formula  symmetry  system  experimental value  method  remark  result
spinel zinc iron oxide  Fd-3m, No. 227  -  formation enthalpy = -1171.6 kJ/mol (298 K)  PET-OMATPES (a learned potential that was trained on r2SCAN), at its own relaxed structure and not DFT's  -  formation energy -1.62 eV/atom
monoclinic GaTe  C2/m  -  volume = 29.94 Å³/atom (diffraction)  RPBE  it relaxed far from the starting structure  volume 42.1 Å³/atom
rhombohedral LuFe2O4  R-3m, No. 166  -  volume = 12.34 Å³/atom (diffraction)  HSE06+D3  D3 may have made this false  volume 12.1 Å³/atom
filled skutterudite PrRu4P12  -  -  -  PBE+D3  -  formation energy -0.76 eV/atom
cubic TiFe  Pm-3m, No. 221  -  -  PBE+D3  -  bulk modulus 209 GPa
calcite-type iron(III) borate  -  -  -  vdW-DF2  without LO-TO splitting  highest zone-center phonon frequency 1096 cm-1
K2Au2SnS4  P-1  on the r2SCAN+rVV10 structure  band gap = 2.75 eV (triclinic)  TASK  -  calculated band gap 2.69 eV
wurtzite GaN  P63mc  -  formation enthalpy = -160 kJ/mol (298 K, thermochemical tables)  r2SCAN0  -  formation energy -0.71 eV/atom
alpha-dicobalt silicide  -  -  -  optB86b-vdW  -  spin moment of Co 0.33 μB
chalcopyrite manganese germanium diarsenide  -  -  -  LAK  -  formation energy -0.22 eV/atom
zirconium tin carbide MAX phase  -  -  -  BLYP  -  bulk modulus 115 GPa
B1 silver monochloride  -  -  a = 5.55 Å (cubic)  DFT-HSE06  -  lattice constant a 5.613 Å
1T-ZrSe2  P-3m1  -  -  B3LYP  it relaxed far from the starting structure; the highest polar mode's  TO phonon at Γ 251 cm⁻¹
B2 nickel monoaluminide  -  -  shear modulus = 71.5 GPa (polycrystal, 295 K), Young's modulus = 188 GPa (B2, polycrystal, 298 K, stoichiometric), Poisson's ratio = 0.313 (298 K), C11 = 212 GPa (B2, single crystal, 298 K), C12 = 143.2 GPa (B2)  optB86b-vdW  -  isotropic shear modulus 74.6 GPa; isotropic Young's modulus 195 GPa; isotropic Poisson's ratio 0.305; elastic constant C11 216 GPa; elastic constant C12 142 GPa; elastic constant C13 142 GPa
monoclinic CuHg(SeO3)2  P21/c, No. 14  -  -  RPBE  it relaxed far from the starting structure  lattice constant a 7.996 Å; lattice constant b 14.181 Å; lattice constant c 8.361 Å; cell angle β 102.72 degrees
fcc iridium  Fm-3m, No. 225  -  longitudinal speed of sound = 5380 m/s, or 5.38 km/s (fcc, 293 K), transverse speed of sound = 3042 m/s (polycrystal, 293 K), Debye temperature = 425 K (A1)  DFT-r2SCAN  -  longitudinal speed of sound 5.57 km/s; transverse speed of sound 3.26 km/s; Debye temperature 443 K
monoclinic lanthanum oxysulphate (La2O2(SO4))  C2/c, No. 15  -  -  r2SCANh  -  formation energy -2.99 eV/atom
tellurium-I  -  on the r2SCAN+rVV10 structure  band gap = 0.33 eV (0 K)  DD-r2SCANH  without spin–orbit coupling, which may invert its bands  calculated band gap 0.43 eV
rutile iron difluoride  -  -  -  HSE06+D3  D3 may have made this false  calculated band gap 3.64 eV
triclinic K2Mn(SO4)2·2H2O  P-1, No. 2  -  -  r2SCAN+U  -  lattice constant a 6.543 Å; lattice constant b 7.312 Å; lattice constant c 10.693 Å; cell angle α 72.76 degrees; cell angle β 74.07 degrees; cell angle γ 69.93 degrees
bütschliite K2Ca(CO3)2  -  -  bulk modulus = 46.9 GPa (single crystal, 295 K, single-crystal and powder synchrotron XRD in a diamond anvil cell)  rVV10, Reuss's bound, as under hydrostatic pressure  -  bulk modulus 50 GPa
cubic thallous iodide  -  -  TlI (Cmcm): formation enthalpy = -123.9 kJ/mol, or -0.6421 eV/atom (298 K)  r2SCAN0  -  formation energy -0.80 eV/atom
hexagonal Laves phase CaMg2  -  -  a = 6.23, c = 10.12 Å (C14)  revPBE  -  lattice constant a 6.301 Å; lattice constant c 10.190 Å
NaCl-type barium monosulfide  -  -  bulk modulus = 55.1 GPa (high-pressure X-ray diffraction)  r2SCAN+D4  -  bulk modulus 46 GPa